Calculated properties

Within PET-OMat-S (machine-learned potential), trigonal Au2BiIn2 (P3m1) (remark: without LO-TO splitting) is found to have a highest zone-center phonon frequency of 127 cm-1.

Within PBEsol, tetragonal Ge3HfSi2 (I-4m2) (remark: without LO-TO splitting) is found to have a highest zone-center phonon frequency of 362 cm-1.

trigonal Cd4Hg2STe5 (P3m1) was studied in Stillinger-Weber (force field) (remark: without LO-TO splitting), where its highest zone-center phonon frequency equals 308 cm-1.

monoclinic Co3GePtSi3 (Pm) was studied in MACE-MPA-0 (machine-learned potential) (remark: without LO-TO splitting), where its highest zone-center phonon frequency equals 389 cm-1.

rhombohedral AlAsInSb (R3m) (-3.6% biaxial strain in the (0001) plane, other dimensions held) was studied in PBE (remark: without LO-TO splitting), where its highest zone-center phonon frequency equals 358 cm-1.

hexagonal AlLu2O6Sc (P-6m2) was studied in PBEsol (remark: without LO-TO splitting), where its highest zone-center phonon frequency equals 805 cm-1.

Within MACE-MPA-0 (machine-learned potential), tetragonal HfO6PbTi2 (P4/mmm) (remark: without LO-TO splitting) is found to have a highest zone-center phonon frequency of 750 cm-1.

Pb2ZrTiO6 (Pmm2) was studied in LDA+U (remark: without LO-TO splitting), where its highest zone-center phonon frequency equals 742 cm-1.

Pb2HfZrO6 (Fm-3m) was studied in PBE (remark: without LO-TO splitting), where its highest zone-center phonon frequency equals 811 cm-1.

Within r2SCAN, Cs2CuInI6 (Fm-3m) (at 2 GPa) (remark: without LO-TO splitting) is found to have a highest zone-center phonon frequency of 141 cm-1.

tetragonal MgSiSr (P4/nmm) was studied in r2SCAN (remark: without LO-TO splitting), where its highest zone-center phonon frequency equals 306 cm-1.

Within r2SCAN, trigonal As2GaIn2Sb (P-3m1) (-2.4% biaxial strain in the (0001) plane) (remark: without LO-TO splitting) is found to have a highest zone-center phonon frequency of 151 cm-1.

Experimentally, unstrained BaTiO3 (tetragonal perovskite, P4mm) has a highest zone-centre phonon of 520 cm⁻¹ (powder, 300 K, Raman spectroscopy). tetragonal perovskite barium titanate (+3% biaxial strain in the (110) plane, other dimensions held) was studied in PBE (remark: without LO-TO splitting), where its highest zone-center phonon frequency equals 620 cm-1.

Within AM05, L12 Ni3Ge (Pm-3m) (at 8 GPa) (remark: without LO-TO splitting) is found to have a highest zone-center phonon frequency of 348 cm-1.

rhombohedral AlGaPSb (R3m) was studied in MACE-MPA-0 (machine-learned potential) (remark: without LO-TO splitting), where its highest zone-center phonon frequency equals 421 cm-1.

Within PET-OMat-S (machine-learned potential), tetragonal GeN8Si5 (I-4) (remark: without LO-TO splitting) is found to have a highest zone-center phonon frequency of 921 cm-1.